Calculated properties

compound  symmetry  system  measured  method  remark  result
Ir2Si  #194  under 20 GPa  -  rSCAN  -  cell volume per atom 13 Å^3/atom
CaHgSn2  #123  -  -  GGA-PBE  -  formation energy -0.4 eV/atom
Al2Pb  Fm-3m  -  -  PET-OMat-S (machine-learned potential)  doubtful: the cell is unstable against strain in DFT  elastic constant C11 31.56 GPa; elastic constant C12 41.37 GPa; elastic constant C44 -13.69 GPa
PdNi3Si4  Pm  -  -  GFN1-xTB (tight binding)  doubtful: it relaxed to a cell whose proportions differ from the given one's by over 8%  polycrystalline shear modulus in the Voigt-Reuss-Hill approximation 27.44 GPa; VRH-averaged elastic modulus E 75.53 GPa; isotropic Poisson ratio (VRH) 0.376; speed of sound (longitudinal, polycrystalline) 4.925 km s⁻¹; speed of sound (shear waves, polycrystal) 2.192 km s⁻¹; Θ_D (elastic) 303.0 K
NiAs-type baria  -  under uniaxial strain of -1.6% in the [1-100] direction  unstrained BaO (rock salt, Fm-3m): density = 6.001 g/cm³ (296 K, X-ray density)  GGA-PBEsol  -  length of lattice vector a 3.710 Å; length of lattice vector c 6.547 Å; theoretical density 6.445 g/cm³; average distance from each atom to its closest neighbor 2.685 Å; shortest bond length from Ba to its first coordination sphere 2.685 Å; longest Ba–neighbour distance in the first coordination sphere 2.717 Å
cubic zirconium(III) nitride  -  (001) plane strained biaxially by -3%  -  GGA-PBEsol  -  minimum optical phonon frequency ω_min at the Γ point (imaginary modes negative) 466.6 cm-1
Y2Lu5GaN8  #123  -  -  r²SCAN  -  Θ_D (elastic) 522.4 K
ordered In0.5Ga0.5Se  #186  -  -  PBE+D4  -  m_e* 0.08 m_0
Mn19Fe4C6  #44  -  -  GGA-PBE  -  calculated E_g sampled on the k-grid (possibly larger than the full-zone gap, set to 0 when less than 0.1 eV) 0.00 eV
CoCuAl4  #123  -  -  GGA-PBE  -  theoretical density 4.075 g/cm³; average distance from each atom to its closest neighbor 2.467 Å; length of lattice vector a 4.171 Å; length of lattice vector c 5.398 Å; mean distance between the cobalt site and the 10 closest atoms 2.506 Å
SnZnS2  #99  -  -  vdW-DF-cx  without LO-TO splitting  highest optical phonon frequency at Γ 296 cm-1
CsSbP2O8  #147  under uniaxial strain of -1.6% in the [0001] direction  unstrained CsSbP2O8 (P-3): volume = 15.50 Å³/atom (293 K, diffraction)  optB88-vdW  -  cell volume per atom 16 Å^3/atom
rock-salt HgTe  Fm-3m  -  HgTe (F-43m): formation enthalpy = -33.9 kJ/mol (298 K)  GGA-PBE  -  formation energy -0.2 eV/atom
Ti2Si2N4SO  #8  (001) plane strained biaxially by -1.5%  -  r²SCAN  -  calculated direct band gap 2.436 eV
In2MnPbTe4  #121  -  -  revPBE  -  magnetic moment 0.0 μ_B/atom
LuFeTe3  #221  lattice fixed to that of LaFeTe3  -  GGA-PBE  -  density of states within about 0.2 eV of the Fermi energy 1.276 states/eV per atom; spin polarisation near the Fermi level -49.65 %; largest local magnetic moment (spin contribution) 2.435 μ_B